First-principles data

GGA-PBEsol run on Al₅InP₆ (010) surface [Cm], 17.6 Å thin film finished: calculated smallest direct gap = 1.496 eV
GGA-PBEsol run on CdHgSSe (112̄0) surface [P3m1], 6.4 Å thin film finished: calculated smallest direct gap = 1.518 eV
HSE06+D3(BJ) run on chalcopyrite CdGeAs₂ (110) surface, 4.2 Å thin film finished: calculated smallest direct gap = 1.566 eV [experimental value: bulk CdGeAs2 (I-42d): band gap 0.53 eV]
HSE06@PBE run on hexagonal ZnTe (112̄0) surface [P6₃mc], 6.4 Å thin film finished: calculated smallest direct gap = 3.077 eV [experimental value: ZnTe (P63mc): optical gap 3.13 eV (nanostructure, 1.5 nm, (11-20) face, UV-Vis absorption)]
HSE06@PBE run on InAl₂PAs₂ (100) surface [Imm2], 4.1 Å thin film finished: calculated smallest direct gap = 2.659 eV
HSE06@PBE run on SO₆I₂ [C2/c], free-standing 2D crystal, 2L finished: calculated smallest direct gap = 3.292 eV
GGA-PBEsol run on ordered Sc₀.₅Ga₀.₅N (112̄0) surface [P3m1], 5.0 Å thin film finished: calculated smallest direct gap = 1.656 eV
HSE06@PBE run on ordered Ge₀.₅Si₀.₅O₂ (001) surface [P2/c], 4.7 Å thin film finished: calculated smallest direct gap = 5.865 eV
PBE+D3 run on wurtzite AlSb [P63mc], (11-20) surface, 4.4 Å film finished: calculated smallest direct gap = 1.617 eV [experimental value: bulk AlSb (F-43m): smallest direct gap 2.22 eV (300 K, optical)]
HSE06@PBE run on 6H-ZnS [P63mc], (10-10) surface, 4.4 Å film finished: calculated smallest direct gap = 1.741 eV [experimental value: bulk ZnS (6H, P63mc): band gap 3.84 eV]
HSE06 run on RuS₂ [Pnnm] finished: calculated smallest direct gap = 2.192 eV [experimental value: RuS2 (Pa-3): smallest direct gap 1.85 eV]
LDA run on rhombohedral MoS₂, free-standing 2D crystal, 1L finished: calculated smallest direct gap = 1.880 eV
GGA-PBEsol run on ScAlO₃ (112̄0) surface [R3c], 7.6 Å thin film finished: calculated smallest direct gap = 3.735 eV
PBE0 run on In₂CS (112̄0) surface [R3m], 7.7 Å thin film finished: calculated smallest direct gap = 1.881 eV
HSE06 run on C [Fd-3m], (111) surface, 16.4 Å film, hydrogen-capped finished: calculated smallest direct gap = 3.239 eV [experimental value: bulk C (diamond, Fd-3m): smallest direct gap 7.3 eV (298 K)]
GGA-PBEsol run on Al5As4Sb [R3m], (11-20) surface, 4.1 Å film finished: calculated smallest direct gap = 1.880 eV
HSE06 run on ScAlN2 [P4/mmm], (110) surface, 8.6 Å film finished: calculated smallest direct gap = 2.515 eV
HSE06@PBE run on ordered WS₁.₅Se₀.₅ [Pm] finished: calculated smallest direct gap = 2.029 eV
GGA-PBEsol run on BP, slab model of the (110) surface, ~10 Å thick, outermost P replaced by As finished: calculated smallest direct gap = 1.546 eV
GGA-PBEsol run on InScO₃ (112̄0) surface [R3c], 5.4 Å thin film finished: calculated smallest direct gap = 2.157 eV
GGA-PBE run on 2H-InAs (101̄0) surface, 14.9 Å thin film finished: calculated smallest direct gap = 0.449 eV [experimental value: InAs (wurtzite, P63mc): band gap 0.48 eV (nanostructure, 10 K, polarized photocurrent spectroscopy)]
HSEsol run on 4H-SiC (101̄0) surface, H-passivated thin film, t = 8.0 Å finished: calculated smallest direct gap = 3.668 eV [experimental value: bulk SiC (3C, F-43m): smallest direct gap 6.0 eV (298 K)]
HSE06@PBE run on rock-salt SrO finished: calculated smallest direct gap = 5.092 eV [experimental value: smallest direct gap 5.79 eV (NaCl type, single crystal, 2 K, direct gap at X point)]
PBE+D3(BJ) run on YSbI6 [R3] finished: calculated smallest direct gap = 2.610 eV
SCAN run on SiGe [P-6m2] finished: calculated smallest direct gap = 0.801 eV
HSE06@PBE run on tungstenite (WS₂) [P6₃/mmc] finished: calculated smallest direct gap = 2.322 eV [experimental value: smallest direct gap 1.98 eV (300 K, A exciton transition energy, exciton binding not added)]
PBE+D4 run on GaInO₃ [R3̄] finished: calculated smallest direct gap = 1.988 eV [experimental value: GaInO3 (β-Ga2O3 type, C2/m): band gap 3.3 eV (approximate)]
GGA-PBEsol run on HfPtS₂Se₂ [Pm], free-standing 2D crystal, 2L finished: calculated smallest direct gap = 0.487 eV
r²SCAN run on alpha-quartz SiO₂ (0001) surface, 9.2 Å thin film finished: calculated smallest direct gap = 4.128 eV [experimental value: bulk SiO2 (P42/mnm): optical gap 8.75 eV (single crystal, 290 K, optical absorption threshold)]
HSE06@PBE run on LiBiSeTe [Pmn21], (100) surface, 8.9 Å film finished: calculated smallest direct gap = 1.019 eV
HSE06@PBE run on ordered InP₀.₅As₀.₅ (112̄0) surface [P3m1], 4.2 Å thin film finished: calculated smallest direct gap = 2.485 eV
HSE06@PBE run on cubic AlN (110) surface [F4̄3m], 9.3 Å thin film finished: calculated smallest direct gap = 4.202 eV [experimental value: AlN (F-43m): smallest direct gap 5.93 eV (film, spectroscopic ellipsometry)]